Simulation summary

formula; symmetry; functional; result; measured
MgCN2; P63/mmc; r2SCAN; static dielectric constant 8.1; -
LiGa₂; P6₃/mmc; isotropic Eliashberg theory in PBEsol; superconducting temperature by isotropic Eliashberg theory 3.3 K; -
Th₂Si(P₂O₇)₃; P6₃/m; r2SCAN; volume 15.2 Å³ per atom; -
titanium tin carbide MAX phase; -; PBEsol; "phonon-limited resistivity at 300 K along the best direction 10.78 μΩ cm; ratio of the highest to the lowest resistivity by direction 2.28; phonon-limited resistivity at 77 K by Ziman's formula 1.30 μΩ cm; rise of the phonon-limited resistivity with temperature at 300 K 0.422 % per K; Drude lifetime of the electrons at 300 K 18.1 fs; plasma energy in PBEsol 4.52 eV"; -
Ag₂HgO₂; C2/c; r2SCAN; volume 18.0 Å³ per atom; Ag2HgO2 (P43212): volume = 16.05 Å³/atom (diffraction)
TlSn2Se2Cl; Pmn21; r2SCAN, averaged at 300 K; mean hole mass 0.23 mₑ; -
sodium thioarsenate (Na₃AsS₄); P4̄2₁c; PBEsol; "largest longitudinal piezoelectric stress coefficient 0.58 C/m²; hydrostatic piezoelectric coefficient 0.0 pC/N; largest coupling of a longitudinal thickness vibration 9.7 %; largest transverse coefficient e31,f of a clamped film 0.91 C/m²"; -
TlTiSbO₆; P312; r2SCAN; magnetic moment 0.00 μB per atom; -
LuUC2; R-3m; PBEsol; volume 14.7 Å³ per atom; -
K₂Li₄Cu₉Si₅; P4/nmm; r2SCAN; "lowest optical vibration 16 cm⁻¹; highest vibration at Γ, without the longitudinal shift 468 cm⁻¹; frequency of K in step with its own copies 81 cm⁻¹"; -
Os2BeSi; Fm-3m; r2SCAN; "spin polarisation of the current, negative for the minority spin 0.0 %; lowest plasma frequency of any direction 8.93 eV; highest plasma frequency of any direction 8.93 eV; resistivity times mean free path 5.4 10⁻¹⁶ Ω m²; resistivity times mean free path, along the best axis 5.4 10⁻¹⁶ Ω m²; resistivity times mean free path, along the worst axis 5.4 10⁻¹⁶ Ω m²"; -
LuRh3; Pm-3m; PBEsol; theoretical band gap 0.00 eV; -